Calculated properties

Al2WO6 (P-31m), at 5 GPa
functional: r2SCAN meta-GGA
volume per atom: 9.1 Å3/atom

Pd3CuGa2 (P4/mmm)
functional: MACE-MPA-0 (machine-learned potential)
volume per atom: 14.5 Å3/atom

L12 Pt3In (Pm-3m)
functional: HISS
volume per atom: 15.9 Å3/atom
expt.: volume 15.86 Å³/atom (diffraction)

NaRbTeBr4Cl2 (No. 5)
functional: HSE12
volume per atom: 37.9 Å3/atom

Cr (Im-3m)
functional: DFT (PBEsol)
volume per atom: 11.1 Å3/atom
expt.: volume 11.99 Å³/atom (diffraction)

Bi4Pd4Zr3 (No. 121)
functional: DFT-LDA
volume per atom: 23.5 Å3/atom

In2Al2P3Bi (No. 38)
functional: DFT (PBEsol)
volume per atom: 25.4 Å3/atom

Hg3SeTe2 (No. 119)
functional: BLYP
volume per atom: 37.9 Å3/atom

InPd (No. 221), -0.8% uniaxial strain along [110]
functional: DFT (PBEsol)
volume per atom: 17.1 Å3/atom

Bi2Ca4O (No. 139)
functional: HSE06 hybrid DFT
volume per atom: 26.5 Å3/atom

Zn6S2Te3Se (No. 8)
functional: r2SCAN meta-GGA
volume per atom: 24.5 Å3/atom

MoWSe3Te (No. 156)
functional: r²SCAN+D3(BJ)
volume per atom: 21.6 Å3/atom

K2YO6I (Fm-3m)
functional: HSE06 hybrid DFT
volume per atom: 13.9 Å3/atom

AuPt4 (No. 12)
functional: r²SCAN+SOC
volume per atom: 15.7 Å3/atom

SrTiO3 (strontium titanium trioxide) (No. 167)
functional: MACE-MPA-0 (machine-learned potential)
volume per atom: 12.2 Å3/atom
expt.: SrTiO3 (Pm-3m): volume 11.91 Å³/atom (diffraction)

MgNiIn (I4mm)
functional: WC
volume per atom: 16.5 Å3/atom

Ag2Zr2Ca (No. 139)
functional: HSE06 hybrid DFT
volume per atom: 24.3 Å3/atom

SnBi2SrO6 (No. 146), at 4 GPa
functional: mBEEF
volume per atom: 15.2 Å3/atom

BiSc2SbO8 (No. 71)
functional: HISS+SOC
volume per atom: 12.0 Å3/atom

Re2WTaP4 (No. 42)
functional: HSE06 hybrid DFT
volume per atom: 14.3 Å3/atom

CaCdAgIn (F-43m)
functional: DFT (PBEsol)
volume per atom: 21.8 Å3/atom

Sc2SbBi (No. 194), +1% biaxial strain in the (0001) plane
functional: DFT (PBEsol)
volume per atom: 25.8 Å3/atom

ordered Si0.5Sn0.5 (No. 186), +1% biaxial strain in the (0001) plane
functional: HSE06 hybrid DFT
volume per atom: 27.5 Å3/atom

BaPdSi3 (I4mm)
functional: WC
volume per atom: 19.5 Å3/atom

tetrataenite (FeNi), -3% uniaxial strain along [100]
functional: MACE-MPA-0 (machine-learned potential)
volume per atom: 11.2 Å3/atom
expt.: unstrained FeNi (P4/mmm): volume 11.49 Å³/atom (diffraction)

Ga4Ge2TeSe (No. 82)
functional: MS-PBEl
volume per atom: 25.7 Å3/atom

HfLa2MgO6 (No. 146)
functional: MACE-MPA-0 (machine-learned potential)
volume per atom: 13.4 Å3/atom

ZrTaC2 (No. 174)
functional: SOGGA
volume per atom: 13.0 Å3/atom

Rb4SeSO6 (No. 156)
functional: r2SCAN meta-GGA
volume per atom: 20.9 Å3/atom

Ru2SrO6 (No. 162)
functional: DFT (PBEsol)
volume per atom: 13.4 Å3/atom

SnCdCu2SeTe3 (No. 8), -1.5% uniaxial strain along [010]
functional: DFT-LDA
volume per atom: 27.4 Å3/atom

HfPt2SSe5 (P3m1)
functional: vdW-DF3-opt1
volume per atom: 21.4 Å3/atom